- LiF (Pm-3m): LDA E<sub>form</sub> -2.9 eV atom⁻¹ [measured: LiF (Fm-3m): formation enthalpy -145.7 kcal/mol (298 K)]
- Sb<sub>2</sub>Se<sub>2</sub>Te (R-3m): r2SCAN+rVV10 E<sub>form</sub> -0.2 eV atom⁻¹
- Sr<sub>2</sub>ScBiO<sub>6</sub> (P4/mmm): PBE E<sub>form</sub> -2.3 eV atom⁻¹
- Co2FeSi (Fm-3m): LDA E<sub>form</sub> -0.4 eV atom⁻¹ [measured: formation enthalpy -154 kJ/mol (powder, 298 K, high-temperature direct synthesis calorimetry)]
- Mo<sub>2</sub>Co<sub>3</sub>Pt<sub>3</sub> (Pmmm): MACE-MPA-0 (machine-learned potential) E<sub>form</sub> -0.1 eV atom⁻¹
- InB<sub>4</sub>Sb<sub>5</sub> (R3m): MACE-MPA-0 (machine-learned potential) E<sub>form</sub> 0.3 eV atom⁻¹
- Sr<sub>2</sub>SnZrO<sub>6</sub> (P4/mmm): optB88-vdW (remark: doubtful: it includes the strain energy of another functional's geometry) E<sub>form</sub> -3.1 eV atom⁻¹
- LiO<sub>2</sub> (Fd-3m): WC E<sub>form</sub> 0.2 eV atom⁻¹